1. trigonal Th2CS2 [P-3m1, No. 164]: r²SCAN+rVV10 volume 24.9 Å³/atom
2. triclinic RbAgCrO4 [P1, No. 1]: r²SCAN volume 17.3 Å³/atom
3. hexagonal K2S2 [P63/mmc, No. 194]: HSEsol volume 29.3 Å³/atom
4. ScCu4Au [F-43m]: r²SCAN volume 13.7 Å³/atom
5. orthorhombic KNaO [Fddd, No. 70]: HSE volume 18.0 Å³/atom
6. AgNbSe2 [P63/mmc]: r²SCAN+D4 volume 21.5 Å³/atom
7. trigonal CuScP2Se6 [P31c, No. 159]: GGA-PBE volume 28.0 Å³/atom
8. monoclinic Ca2LaOsO6 [Pc, No. 7]: r²SCAN volume 13.3 Å³/atom
9. tetragonal Li8GdAg [P4mm, No. 99]: r²SCAN volume 21.6 Å³/atom
10. CrF2 [Pna21]: r²SCAN+U+rVV10 volume 12.5 Å³/atom [experiment: CrF2 (P21/c): volume = 12.96 Å³/atom (diffraction)]
11. rhombohedral Mn2SeS [R-3m, No. 166]: HSE volume 18.9 Å³/atom
12. hexagonal ReCoNi4 [P-6, No. 174]: r²SCAN volume 11.1 Å³/atom
13. orthorhombic Sn2SbSe2I3 [Cmc21, No. 36]: r²SCAN+rVV10 volume 33.1 Å³/atom
14. hexagonal K3Se2 [P-6, No. 174]: HSE volume 34.2 Å³/atom
15. triclinic Cs2Li2NiO4 [P-1, No. 2]: r²SCAN+rVV10 volume 17.4 Å³/atom
16. trigonal AlCrSe3 [P-3m1, No. 164]: r²SCAN+rVV10 volume 22.6 Å³/atom